{"compound": "rutile-type NiF₂", "system": "substitutional Se impurity at the F site (Se_F), -0.8% biaxial strain in the (001) plane, 1/16 doping", "method": "PBEsol", "lattice constant a [Å]": 4.597, "lattice constant c [Å]": 3.142, "mean distance from the doped site to its 3 nearest neighbours [Å]": 2.202, "change in volume per atom [%]": 2.608}
{"compound": "CuPt-ordered In2PAs", "space_group": "R3m", "system": "Ru substituting for In (next to 3 As and 1 P), 1 in 14", "method": "r²SCAN", "lattice constant a [Å]": 4.219, "lattice constant c [Å]": 20.71, "mean distance from the doped site to its 4 nearest neighbours [Å]": 2.343, "change in volume per atom [%]": -1.691}
{"compound": "Sc3InN4", "space_group": "P4/mmm", "method": "r²SCAN", "lattice constant a [Å]": 3.206, "lattice constant c [Å]": 9.118}
{"compound": "RbMo₃Te₃", "space_group": "#176", "system": "substitutional Cs impurity at the Rb site (Cs_Rb), 1 of 4 replaced", "method": "PBEsol", "lattice constant a [Å]": 9.900, "lattice constant c [Å]": 4.570, "mean distance from the doped site to its 9 nearest neighbours [Å]": 3.759, "change in volume per atom [%]": 1.517}
{"compound": "Ge₃SiO₈", "space_group": "#3", "method": "PBE", "lattice constant a [Å]": 4.309, "lattice constant b [Å]": 5.331, "lattice constant c [Å]": 4.758}
{"compound": "HfTaTe₄", "space_group": "#164", "method": "r2SCAN+D3(BJ)", "lattice constant a [Å]": 3.827, "lattice constant c [Å]": 13.59}
{"compound": "GaSe", "space_group": "#187", "system": "substitutional Hg impurity at the Ga site (Hg_Ga) (site 2 of 2), +1% biaxial strain in the (0001) plane, 1/16 doping", "method": "PBE+D3(BJ)", "lattice constant a [Å]": 3.817, "lattice constant c [Å]": 15.61, "mean distance from the doped site to its 4 nearest neighbours [Å]": 2.629, "change in volume per atom [%]": -1.139}
{"compound": "Ba₂HfZrO₆", "space_group": "#123", "method": "PBE", "lattice constant a [Å]": 4.217, "lattice constant c [Å]": 8.434, "density [g/cm³]": 7.091, "mean distance to the nearest neighbour [Å]": 2.280, "mean distance from Zr to its 6 nearest neighbours [Å]": 2.111}
{"compound": "GaInAs₂", "space_group": "#156", "method": "LDA", "lattice constant a [Å]": 4.099, "lattice constant c [Å]": 13.56}
{"compound": "maslovite (PtBiTe)", "system": "substitutional W impurity at the Bi site (W_Bi), 12.5% W-doped", "method": "r²SCAN", "lattice constant a [Å]": 6.707, "mean distance from the doped site to its 4 nearest neighbours [Å]": 2.537, "change in volume per atom [%]": -0.826}
{"compound": "NiAs-type NiBi", "space_group": "#194", "method": "r²SCAN", "lattice constant a [Å]": 4.122, "lattice constant c [Å]": 5.232, "density [g/cm³]": 11.55, "mean distance to the nearest neighbour [Å]": 2.666, "shortest distance between two atoms [Å]": 2.616, "experiment": "a = 4.07, c = 5.34 Å (NiAs type, 55 at% Ni)"}
{"compound": "Cd2Zn3S3Se2", "space_group": "Cm", "system": "P substituting for S (next to 4 Zn), 1 in 9", "method": "PBE", "lattice constant a [Å]": 7.003, "lattice constant b [Å]": 4.042, "lattice constant c [Å]": 16.93, "mean distance from the doped site to its 4 nearest neighbours [Å]": 2.361, "change in volume per atom [%]": 0.126}
{"compound": "rhodochrosite (MnCO₃)", "space_group": "#167", "system": "substitutional Ga impurity at the Mn site (Ga_Mn), 1 of 8 replaced", "method": "PBEsol", "lattice constant a [Å]": 4.754, "lattice constant c [Å]": 15.47, "mean distance from the doped site to its 6 nearest neighbours [Å]": 2.217, "change in volume per atom [%]": 0.914}
{"compound": "half-Heusler LiZnP", "method": "PBE", "lattice constant a [Å]": 5.750, "density [g/cm³]": 3.610, "mean distance to the nearest neighbour [Å]": 2.490, "mean distance from P to its 8 nearest neighbours [Å]": 2.490, "experiment": "a = 5.76 Å"}
{"compound": "MgZnO2", "space_group": "R-3m", "method": "PBE", "lattice constant a [Å]": 3.037, "lattice constant c [Å]": 29.73, "density [g/cm³]": 5.105, "mean distance to the nearest neighbour [Å]": 2.137, "shortest distance between two atoms [Å]": 2.119}
{"compound": "zinc-blende GaSb", "space_group": "F-43m", "system": "Se substituting for Sb, 12.5% Se", "method": "PBE", "lattice constant a [Å]": 6.209, "mean distance from the doped site to its 4 nearest neighbours [Å]": 2.668, "change in volume per atom [%]": -0.256}